Na6Ti2CrF18 (P321) by PBE+U -> largest atomic spin magnetic moment 2.000 Bohr magnetons
GaFeBi2O6 (#146) by revPBE -> largest atomic spin magnetic moment 3.923 Bohr magnetons
mikasaite (Fe2S3O12), under biaxial strain of -1% in the (0001) plane by DFT-PBEsol -> largest atomic spin magnetic moment 4.048 Bohr magnetons, strain energy per atom 0.809 meV per atom, mean biaxial stress (tension positive) -0.678 GPa [lab value: unstrained Fe2S3O12 (monoclinic, P21/c): ordered moment = 4.52 μB (for Fe, neutron diffraction)]
Al3MnY (#62) by DFT-PBE -> largest atomic spin magnetic moment 1.990 Bohr magnetons
KEuPd5Zn5 (Cmm2) by revPBE+U -> largest atomic spin magnetic moment 6.929 Bohr magnetons
Mn2La2O3Se2 (#139), -3% axial strain in the [100] direction by MS2 -> largest atomic spin magnetic moment 4.267 Bohr magnetons [lab value: unstrained Mn2La2O3Se2 (I4/mmm): ordered moment = 4.15 μB (for Mn, at 6 K, by neutron powder diffraction)]
MnLi4Te3O12 (#3) by PBE+U -> largest atomic spin magnetic moment 3.150 Bohr magnetons
AlAuFeMn (#216) by DFT-PBEsol -> largest atomic spin magnetic moment 3.087 Bohr magnetons, Poisson's ratio (Voigt–Reuss–Hill average) 0.352, polycrystalline P-wave velocity 4.937 km/s, shear sound speed (polycrystalline) 2.359 km/s, Debye temperature from elastic wave velocities 332.1 K
hexagonal perovskite NiRbCl3 by PW91 -> largest atomic spin magnetic moment 1.483 Bohr magnetons [lab value: ordered moment = 1.3 μB (for Ni, extrapolated to 0 K, neutron diffraction)]
Sn4Cr3PbO12 (#204) by DFT-r2SCAN -> largest atomic spin magnetic moment 3.720 Bohr magnetons
L10 PtNi, (110)-layered antiferromagnetic order by DFT-PBEsol -> largest atomic spin magnetic moment 0.000 Bohr magnetons, E − E(FM start) 20.35 meV per Ni atom [lab value: Ni0.5Pt0.5 (alloy, Fm-3m): ordered moment = 0.28 μB (for Ni, magnetic diffuse neutron scattering)]
CuMnO2 (P-1), at 4.5 GPa by AM05 -> largest atomic spin magnetic moment 3.508 Bohr magnetons [lab value: CuMnO2 (triclinic low-temperature crednerite (C-1 setting), P-1) at ambient pressure: ordered moment = 3.03 μB (for Mn, 4 K, neutron powder diffraction)]